First-principles data

| compound | symmetry | system | measured | functional | remark | result |
|---|---|---|---|---|---|---|
| rhombohedral ScGa5N6 | R3 | - | - | DFT (PBEsol) | - | softest optical mode frequency at q = 0 (negative if unstable) 137.9 cm⁻¹; ⟨ε∞⟩ 6.137; static refractive index n(0) averaged over directions 2.477; linear birefringence (e-ray index minus o-ray index) 0.048 |
| Pb2GeSe3 | P-3m1 | - | - | DFT (PBEsol) | - | formation enthalpy -0.42 eV per atom |
| WVS2Se2 | - | two-dimensional (2D) nanosheet, +4% uniaxial strain in its plane, at right angles to a shortest lattice vector, other dimensions held | - | DFT (PBE) | - | DOS within ~0.2 eV of EF 0.529 states/eV per atom |
| orthorhombic manganese sulfide | Cmc2_1 | - | MnS (amorphous): formation enthalpy -213.8 kJ/mol (298 K, pink precipitate) | PET-OMat-S (machine-learned potential) | doubtful | formation enthalpy -0.53 eV per atom |
| orthorhombic GaIn2Sb2As | Imm2 | - | - | DFT (PBEsol) | doubtful | Voigt–Reuss–Hill shear modulus 24.03 GPa; polycrystalline Young's modulus (Hill) 61.94 GPa; VRH Poisson's ratio 0.289; empirical-model Hv 3.629 GPa; isotropic aggregate VP 3.794 km/s; polycrystalline transverse sound velocity 2.069 km/s |
| rhombohedral silver tantalate | R-3c | +1.5% uniaxial strain along [0001] | - | revTPSS | - | electron effective mass 0.45 mₑ |
| monoclinic TaSbO5 | Pm | +3.6% uniaxial strain along [010], other dimensions held | - | DFT (PBE) | without LO-TO splitting | highest optical phonon frequency at Γ 851 cm⁻¹ |
| L10 NiCu | P4/mmm | +2% uniaxial strain along [100] | - | MEAM (force field) | - | V/N 11.4 Å³ per atom |
| TiPtAl2 | Fm-3m | - | - | WC | - | DOS within ~0.2 eV of EF 0.695 states/eV per atom; ⟨vF⟩ 2.845 10⁵ m/s; electron spin polarization in an energy window around EF 63.52 %; largest single-site spin moment (m_max) 1.434 Bohr magnetons |
| orthorhombic CrCTe | Pmn2_1 | +2% biaxial strain in the (010) plane, other dimensions held | - | DFT (PBE) | - | net spin moment 0.72 μB per atom |
| Ta3SnTe6 | P63/mcm | - | - | DFT (PBEsol) | doubtful | DOS within ~0.4 eV of EF 0.376 states/eV per atom |
| cubic SnPt4Mg | F-43m | - | - | DFT (PBE) | - | theoretical density 14.07 g cm⁻³; mean distance to the closest neighbouring atom 2.833 Å; length of lattice vector a 7.583 Å; mean Pt-site bond distance (CN = 6) 2.681 Å |
| orthorhombic Ta3WO8 | Cmmm | +2% biaxial strain in the (001) plane | - | DFT (PBE) | - | length of lattice vector a 7.190 Å; lattice parameter b 7.226 Å; cell length c 5.608 Å; theoretical density 9.742 g cm⁻³; mean distance to the closest neighbouring atom 2.047 Å; minimum first-shell distance around Ta 2.055 Å |
| fcc cesium | - | - | - | DFT (PBEsol) | - | DOS within ~0.2 eV of EF 1.227 states/eV per atom; ⟨vF⟩ 5.501 10⁵ m/s; structural energy difference ΔE relative to the bcc phase -1.06 meV atom⁻¹ |
| FeMgSiO4 olivine | - | - | - | PBE+U | - | largest single-site spin moment (m_max) 3.750 Bohr magnetons |
| tetragonal ordered Ga0.5Al0.5P | P-4m2 | +2.4% biaxial strain in the (110) plane, other dimensions held | - | DFT (PBEsol) | - | mean distance to the closest neighbouring atom 2.399 Å; minimum first-shell distance around Al 2.401 Å; d_max from Al to its first coordination shell 2.401 Å |
| KRu4O8 | I4/m | -0.5% uniaxial strain along [001] | - | DFT (PBE) | - | avg. transverse strain εT 0.193 % |
| trigonal lithium strontium orthosilicate | P3_121 | +2.25% shear strain between [11-20] and [1-100] | - | WC | - | calculated energy band gap 4.74 eV |
| TlInSeTe | Ima2 | +2% biaxial strain in the (010) plane | - | DFT (PBE) | - | electron effective mass 0.43 mₑ |
| tetragonal cuprous aluminum tetrachloride | P-42c | +1% uniaxial strain along [001] | unstrained CuAlCl4 (Pna21): volume 25.06 Å³/atom (293 K, diffraction) | PBE+D3(BJ) | - | V/N 23.7 Å³ per atom |
| Fe2PtCo | I4/mmm | - | - | SevenNet-0 (machine-learned potential) | - | formation enthalpy -0.12 eV per atom |
| tetragonal Nb2TiN3 | I4/mmm | - | - | DFT (PBE) | - | bulk modulus 299 GPa |
| SrIn2Al2 | Imm2 | - | - | LAK | - | formation enthalpy -0.25 eV per atom |
| Ti6BSi2 | P-62m | +1.5% shear strain between [1-100] and [0001] | - | DFT (PBE) | - | D(EF) 0.608 states/eV per atom; strain energy per atom 1.218 meV atom⁻¹; shear stress 1.768 GPa |